Computed values

Task: estimate the sX-LDA result for alpha-Zr (P63/mmc) (+4.5% shear strain between [11-20] and [0001]).
Answer: calculated E_g 0.00 eV
Experimentally, unstrained Zr (P63/mmc) has a band gap of 0 eV (a metal, no gap).